Simulation summary

Pb$_2$CdI$_6$ (P$\bar{3}$1m, trigonal), (0001) plane strained biaxially by -0.75% | HSE06+D3 (remark: without LO-TO splitting) | highest zone-center phonon frequency 120 cm-1
InGaS2Se (Cm), +2.25% biaxial strain in the (001) plane | MACE-MPA-0 (machine-learned potential) (remark: without LO-TO splitting) | highest zone-center phonon frequency 305 cm-1
1T-hafnium diselenide, at 1 gigapascals | r2SCAN+D3(BJ) (remark: without LO-TO splitting) | highest zone-center phonon frequency 224 cm-1
AuZn5 (P-62m) | PET-OMAD-S (machine-learned potential) (remark: without LO-TO splitting) | highest zone-center phonon frequency 218 cm-1
GaAl2As2Sb (Pm) | MACE-MPA-0 (machine-learned potential) (remark: without LO-TO splitting) | highest zone-center phonon frequency 329 cm-1
WC-type NbN (P-6m2), -1% uniaxial strain along [11-20] | r2SCAN (remark: without LO-TO splitting) | highest zone-center phonon frequency 538 cm-1
RbNa$_2$Sc$_3$Se$_6$ (Cm, monoclinic) | PBEsol (remark: without LO-TO splitting) | highest zone-center phonon frequency 284 cm-1
Ga$_7$P$_3$Bi$_2$Sb$_2$ (R3m, rhombohedral) | PET-OMat-S (machine-learned potential) (remark: without LO-TO splitting) | highest zone-center phonon frequency 334 cm-1
Ba2CaNbO6 (C2/m) | PET-MAD-S 1.6 (machine-learned potential) (remark: without LO-TO splitting) | highest zone-center phonon frequency 755 cm-1
LiAuH$_2$ (R$\bar{3}$m, rhombohedral) | PBEsol+D3 (remark: without LO-TO splitting) | highest zone-center phonon frequency 2033 cm-1
HfZrSe$_2$Te$_2$ (P$\bar{6}$m2, hexagonal) | BEEF-vdW (remark: without LO-TO splitting) | highest zone-center phonon frequency 230 cm-1
TiZr$_5$ (C2/m, monoclinic) | PET-OMat-S (machine-learned potential) (remark: without LO-TO splitting) | highest zone-center phonon frequency 165 cm-1
Ag$_2$Al$_2$SSe$_3$ (C2, monoclinic) | LDA (remark: without LO-TO splitting) | highest zone-center phonon frequency 430 cm-1
monoclinic strontium aluminate | r2SCAN (remark: without LO-TO splitting) | highest zone-center phonon frequency 899 cm-1
KLi$_2$F$_3$ (Immm, orthorhombic), +1.6% equibiaxial strain in (010), other strain components zero | HISS (remark: without LO-TO splitting) | highest zone-center phonon frequency 457 cm-1
hcp Al (P63/mmc), -1.6% uniaxial strain along [0001] | HSE06 (remark: without LO-TO splitting) | highest zone-center phonon frequency 322 cm-1
Na$_2$BrCl (Cmmm, orthorhombic) | r2SCAN (remark: without LO-TO splitting) | highest zone-center phonon frequency 213 cm-1
TaSe$_2$H (R3m, rhombohedral) | PET-OMAD-S+D3(BJ) (machine-learned potential) (remark: without LO-TO splitting) | highest zone-center phonon frequency 1347 cm-1
La$_2$W$_4$SiGe$_3$C$_2$ (I4mm, tetragonal), uniaxial strain ∥ [110]: -1.6% | r2SCAN (remark: without LO-TO splitting) | highest zone-center phonon frequency 789 cm-1
2H-BaNiO3 (P63/mmc), -0.75% biaxial strain in the (10-10) plane | PBEsol (remark: without LO-TO splitting) | highest zone-center phonon frequency 651 cm-1
CaHOF (R3m), +1.6% biaxial strain in the (0001) plane | HSE06 (remark: without LO-TO splitting) | highest zone-center phonon frequency 3721 cm-1
VGeP (P4/nmm, tetragonal) | HISS (remark: without LO-TO splitting) | highest zone-center phonon frequency 456 cm-1
Cs$_2$Sr$_2$PBi (P4mm, tetragonal), (100) plane strained biaxially by -1.5% | r2SCAN (remark: without LO-TO splitting) | highest zone-center phonon frequency 189 cm-1
V$_2$Ru$_3$Zn (P4/mmm, tetragonal), uniaxial strain ∥ [001]: -2.4% | PET-OMAD-S (machine-learned potential) (remark: without LO-TO splitting) | highest zone-center phonon frequency 323 cm-1
LaAuSn (P6$_3$mc, hexagonal), (0001) plane strained biaxially by +2% | r2SCAN (remark: without LO-TO splitting) | highest zone-center phonon frequency 144 cm-1
Rh$_2$CdHg$_3$ (Cmmm, orthorhombic) | PBEsol (remark: without LO-TO splitting) | highest zone-center phonon frequency 168 cm-1
tantalum diarsenide (P6$_4$22, hexagonal) | PET-MAD-S 1.6 (machine-learned potential) (remark: without LO-TO splitting) | highest zone-center phonon frequency 199 cm-1; vs measured: TaAs2 (monoclinic, C2/m): highest zone-centre phonon = 286.3 cm⁻¹ (single crystal, 10 K, polarized Raman scattering)
ZrMoNbN3 (P3m1) | PBEsol (remark: without LO-TO splitting) | highest zone-center phonon frequency 571 cm-1
Li4TiS4 (I-42m) | HSE12s (remark: without LO-TO splitting) | highest zone-center phonon frequency 509 cm-1
TaAuAg (P4/nmm, tetragonal) | EAM (force field) (remark: without LO-TO splitting) | highest zone-center phonon frequency 144 cm-1
Co$_5$Al$_4$Ge (P4/mmm, tetragonal), +1% uniaxial deformation along [001], cell otherwise fixed | MACE-MPA-0 (machine-learned potential) (remark: without LO-TO splitting) | highest zone-center phonon frequency 361 cm-1
LiH$_2$N (P$\bar{4}$2$_1$m, tetragonal) | LDA (remark: doubtful: it relaxed to a cell whose proportions differ from the given one's by over 8%; without LO-TO splitting) | highest zone-center phonon frequency 3135 cm-1; vs measured: LiH2N (tetragonal lithium amide, I-4): highest zone-centre phonon = 3324 cm⁻¹ (powder, Raman microscopy)